First-principles data

compound	space group	system	method	average volume per atom [Å^3/atom]	observed
B7N6P	I-4m2	+2.25% biaxial strain in the (001) plane	PBEsol	6.8	-
GePbCSn	P3m1	-	PET-OMat-S (machine-learned potential)	23.4	-
CrO2	Pnma	collinear AFM, moments changing sign from one (010) plane to the next	PBE	10.5	CrO2 (P42/mnm): volume = 9.50 Å³/atom (diffraction)
Hf2SnO6	Immm	-	MACE-MPA-0 (machine-learned potential)	11.0	-
Co4GeSi3	R3	+1.5% uniaxial strain along [0001]	GFN1-xTB (tight binding)	11.6	-
thortveitite-type Mg2P2O7	-	-1.6% (001) biaxial strain	MACE-MPA-0 (machine-learned potential)	10.8	unstrained Mg2P2O7 (C2/m): volume = 10.69 Å³/atom (diffraction)
Li5NaCl6	C2/m	-	PET-MAD-S 1.6 (machine-learned potential)	17.7	-
tetragonal perovskite KNbO3	-	-2.4% (001) biaxial strain	PET-OMat-S (machine-learned potential)	15.2	unstrained KNbO3 (P4mm): volume = 12.98 Å³/atom (diffraction)